Computed values

At the r2SCAN level, a chromium substitutional on titanium in ZrTiMoCu (F-43m) (1 in 8) (remark: doubtful) shows a substitution energy of 1.14 eV.
At the LDA level, HfTi2PtAu2Al3 (Amm2) shows a D(E) averaged from about 0.4 eV below to about 0.4 eV above EF of 0.573 states/eV per atom.
According to PBEsol, Zr3Pt3Zn2Ga (Amm2) has an E_f of -0.89 eV atom⁻¹.
At the PET-OMAD-S (machine-learned potential) level, the Pb2O3 (11-20) surface (R-3) (11.5 Å film) shows an E_surf of 0.60 J/m^2.
According to PET-OMAD-S (machine-learned potential), the Ti7Sn4 (10-11) surface (R-3m) (14.3 Å film) has an E_surf of 1.70 J/m^2.
According to PBEsol, ordered LaCd0.5Zn0.5SbO (P-4m2) has an average volume per atom of 21.5 A^3/atom.
At the AM05 level, neutral aluminum on the platinum site (next to 8 Pt and 4 Ta) in TaPt6Al (P4/mmm) (32-atom cell) shows a D(E) averaged from about 0.4 eV below to about 0.4 eV above EF of 0.468 states/eV per atom.
According to r2SCAN, a tellurium substitutional on antimony (site 2 of 3) in In4Ga3Sb7 (R3) (1 in 14) has an a-axis lattice constant of 11.94 Å, a c lattice constant of 11.16 Å, a mean distance between the dopant and its 4 nearest neighbours of 2.873 Å and a change in average atomic volume of 1.793 %.
According to MACE-MPA-0 (machine-learned potential), a neutral Ti vacancy (site 1 of 2) in TiTaC (R3m) (24-atom cell, from the pure elements) has a defect formation enthalpy ΔHf of 4.15 eV.
At the PBEsol level, Nb8Ru (I4/mmm) shows a lowest Γ-point phonon frequency excluding acoustic modes (imaginary reported as negative) of 117.5 cm⁻¹.
At the PBEsol level, a silver substitutional on yttrium in scheelite-type YVO4 (I4_1/a) (1 in 4) shows a calculated widest DOS gap near the Fermi level EF of 2.086 eV and a calculated occupied-unoccupied gap of 0.238 eV. Measurements on undoped YVO4 (I41/amd) find a band gap of 3.7 eV (phosphor host, Eu activated).
According to WC, Co3Ni2Cu5 (P3m1) has a D(E) averaged from about 0.4 eV below to about 0.4 eV above EF of 0.750 states/eV per atom, a spin polarisation in the vicinity of the Fermi level of -52.47 % and a max. atomic spin moment ms of 1.700 μ_B.
According to LDA, the Mg3SSe2 (100) surface (Immm) (9.5 Å film) has a calculated minimum direct band gap of 0.877 eV.
At the r2SCAN level, CeNi9Si2 (I41/amd) shows an E_f of -0.45 eV atom⁻¹.
According to optPBE-vdW, the (110) surface of BiTeS (C2/m) (12.3 Å film) has an E_surf of 0.38 J/m^2.
At the r2SCAN level, GdScO3 (P2_1/m) (remark: without LO-TO splitting) shows a highest optical phonon frequency at Γ of 624 cm⁻¹. In experiments on GdScO3 (Pnma), the highest zone-centre phonon is 669 cm⁻¹ (single crystal, polarized Raman scattering at room temperature).
According to HISS, the (100) surface of ScPd7As2 (I4/mmm) (8.0 Å film) has a calculated bandgap of 0.00 eV.
According to PBEsol+DMFT, Nb4Mo3Cr (P4/mmm) has a largest paramagnetic-state d-shell local moment at long times of 0.368 μ_B and a largest instantaneous d-shell moment m_inst of 2.031 μ_B.
At the LDA level, a neutral magnesium-site vacancy in MgHfNi4 (F-43m) (24-atom cell) shows a D(E) averaged from about 0.4 eV below to about 0.4 eV above EF of 0.781 states/eV per atom.
At the GW (G₀W₀@r²SCAN) level, SrSnO3 (R-3c) shows a calculated widest DOS gap near the Fermi level EF of 3.845 eV and a calculated occupied-unoccupied gap of 3.845 eV. In the lab, SrSnO3 (Pnma) shows a band gap of 4.0 eV (approximate value).
At the HSE12s level, a strontium substitutional on lanthanum in LaRuGeSi2 (I4mm) (1 in 9) shows a D(E) averaged from about 0.4 eV below to about 0.4 eV above EF of 0.305 states/eV per atom.
According to HISS, the RhNiP (100) surface (P4/nmm) (3.5 Å film) (remark: doubtful: it includes the strain energy of another functional's geometry) has an E_surf of 1.80 J/m^2.
At the r2SCAN level, the AgMnO2 (100) surface (C2/m) (10.7 Å film) (remark: not the ground state) shows an E_vac − E_CBM of 4.23 eV.
According to SOGGA, the ZrPtPd2 (001) surface (Cmcm) (9.2 Å film) has a D(E) averaged from about 0.2 eV below to about 0.2 eV above EF of 0.335 states/eV per atom.
According to HSE12s, the In3Al2N2P3 (100) surface (Imm2) (3.8 Å film) has a calculated bandgap of 1.67 eV.
According to TASK, the (111) surface of Li2PtH6 (Fm-3m) (11.4 Å film) has an E_vac − E_CBM of 2.20 eV.
At the r²SCAN+D3(BJ) level, an atomically thin sheet of HfTaSe2Te2 (Cm) (1 layer) (remark: doubtful) shows a workfunction of 4.50 eV.
According to PBEsol, a slab cut parallel to the (100) plane of TiPdNiAu (about 8 Å thick, with Ag for the outermost Au) has a workfunction of 4.43 eV.
At the PBEsol level, a neutral Cr vacancy (site 2 of 2) in Ba2SrCr2O8 (R3m) (26-atom cell) shows a D(E) averaged from about 0.4 eV below to about 0.4 eV above EF of 0.520 states/eV per atom, a spin polarisation in the vicinity of the Fermi level of -4.38 %, a net spin magnetization integrated over the cell of 3.69 μ_B and a max. atomic spin moment ms of 0.781 μ_B.
According to HSE06, a manganese substitutional on iron in eldfellite (NaFeS2O8) (1 in 4) (remark: not the ground state) has a calculated widest DOS gap near the Fermi level EF of 2.734 eV, a calculated occupied-unoccupied gap of 2.734 eV, a net spin magnetization integrated over the cell of 19 μ_B and a max. atomic spin moment ms of 4.218 μ_B.
At the HSE06 level, the IrCo2Al4 (0001) surface (R-3m) (19.4 Å film) shows a calculated bandgap of 0.00 eV.
At the MACE-MPA-0 (machine-learned potential) level, a phosphorus substitutional on tellurium (site 2 of 3) in Sc3SiTe2 (C2/m) (1 in 12) shows a substitution energy of -0.02 eV.